Q: What does DFT-r2SCAN give for Gd2CuO4 (I4/mmm)?
A: The calculated least direct gap is 0.96 eV.

Q: What does DFT-r2SCAN give for Ba2F6Zn (I4/mmm)?
A: The density is 5.56 g/cm³, the energy above competing phases is 4 meV/atom and the cohesive energy is 4.87 eV/atom.

Q: What does DFT-PBEsol give for CTaV (P3m1)?
A: The density is 11.09 g/cm³, the energy above competing phases is 58 meV/atom and the states at Fermi level is 0.31 per eV per atom.

Q: What does r2SCAN+U give for Fe4O5 (Cmcm)?
A: The magnetic moment is 0.0 μB/atom.

Q: What does DFT-r2SCAN give for MgCoGa (P4122)?
A: The formation energy is -0.2 eV/atom.

Task: estimate the DFT-HSE06 result for O'3-NaNiO2 (C2/m).
Answer: volume 10 Å³/atom
Measurements on it find a volume of 9.98 Å³/atom (diffraction).

Task: estimate the the RPA on formation and cohesion (on r2SCAN's orbitals) result for OSb2Se2 (C2/m).
Answer: cohesive energy by the RPA 3.17 eV per atom and formation energy by the RPA -0.64 eV per atom

Task: estimate the DFT-HSE06 result for Ba5Cr5O14 (P-3m1).
Answer: volume 14 Å³/atom

Q: What does DFT-r2SCAN give for the (30-1) surface of Cu2B2TeSe3 (C2)?
A: The surface energy is 0.4 J/m2.

Q: What does DFT-r2SCAN give for BNi2 (I4/mcm)?
A: The formation energy is -0.3 eV/atom.
Experimentally, it has a formation enthalpy of -63.8 kJ/mol (tetragonal, 298 K).

Q: What does r2SCAN+DMFT on the frontier bands at 600 K with U = 3.9 eV and J = 0.49 eV give for AlO3V (R-3) (u: 3.9, j: 0.49, bands: r2scan, kelvin: 600)?
A: The instantaneous local moment along one axis by DMFT on the frontier bands is 1.98 μB.

Q: What does r2SCAN+U give for NaCuO2 (Cmcm)?
A: The density is 3.82 g/cm³ and the energy above competing phases is 12 meV/atom.

Task: estimate the DFT-r2SCAN result for In2Pt3(10-11) (P63/mmc).
Answer: surface energy 1.3 J/m2

Task: estimate the DFT-r2SCAN result for Fe7Mn6 (R-3m).
Answer: shear modulus 83 GPa and Young's modulus 202 GPa

Task: estimate the DFT-HSE06 result for Mn2AsO2(PO4) (Pnma).
Answer: narrowing of the HSE06 gap on aligning the spins 0.16 eV and HSE06 gap with parallel spins 3.62 eV

Task: estimate the DFT-r2SCAN result for Li2CdGeO4 (Pmn21).
Answer: density 4.70 g/cm³, energy above competing phases -23 meV/atom and cohesive energy 4.37 eV/atom